At the DFT-HSE06 level, α-MnTe (+2.4% biaxial strain in the (0001) plane, other dimensions held) shows a largest atomic spin magnetic moment of 4.431 μB. Measurements on unstrained MnTe (NiAs type, P63/mmc) find an ordered moment of 5 μB (for Mn).

At the DFT-r2SCAN level, MgNiO2 (R-3m) shows a largest atomic spin magnetic moment of 1.643 μB.

According to r2SCAN+rVV10, CuIn2SnO6 (P-6m2) (at 5 GPa) has a largest atomic spin magnetic moment of 0.713 μB.

According to rSCAN, a sheet of MnBi2Te4 (+6% biaxial strain in its plane) has a largest atomic spin magnetic moment of 4.380 μB.

According to optB86b-vdW+U, LaTiAl2O6 (I-42m) (at 1.5 GPa) has a largest atomic spin magnetic moment of 0.908 μB.

At the r2SCAN+rVV10 level, a two-dimensional crystal of TiVHfS6 shows a largest atomic spin magnetic moment of 1.017 μB.

According to DFT-PBE, ErAl2 (Fd-3m) has a largest atomic spin magnetic moment of 2.552 μB. In experiments on ErAl2 (Fd-3m), the ordered moment is 8.8 μB (for Er, neutron diffraction).

At the DFT-r2SCAN level, KMnBi (P4/nmm) shows a largest atomic spin magnetic moment of 4.274 μB. In the lab, it shows an ordered moment of 4.5 μB (for Mn, give or take 0.1, at 8.5 K, by neutron diffraction, on a powder).

At the DFT-PBEsol level, IrMn (P4/mmm) (+3% uniaxial strain along [110], other dimensions held) (remark: doubtful) shows a largest atomic spin magnetic moment of 1.193 μB.

According to DFT-PBEsol, cubic Rb2KFeF6 has a largest atomic spin magnetic moment of 4.149 μB.

According to DFT-r2SCAN, YV3ZnO8 (Cc) has a largest atomic spin magnetic moment of 1.690 μB.

According to DFT-r2SCAN, CdCr4O7 (C2/c) has a largest atomic spin magnetic moment of 2.940 μB.

According to PBE+U, NiSnO3 (R-3) has a largest atomic spin magnetic moment of 1.790 μB.

At the PBE+U level, Rb4NiSi2O7 (P-1) shows a largest atomic spin magnetic moment of 1.740 μB.

At the RPBE level, MgMnF4 (Cmmm) (+3% uniaxial strain along [010], other dimensions held) shows a largest atomic spin magnetic moment of 4.682 μB, a strain energy of 5.449 meV per atom and a uniaxial stress σ (positive in tension) of 4.154 GPa.

At the DFT-PBEsol level, Cs2CuF6 (Fm-3m) (-4.5% biaxial strain in the (001) plane) shows a largest atomic spin magnetic moment of 0.439 μB and an avg. in-plane stress (+ = tension) of -0.970 GPa.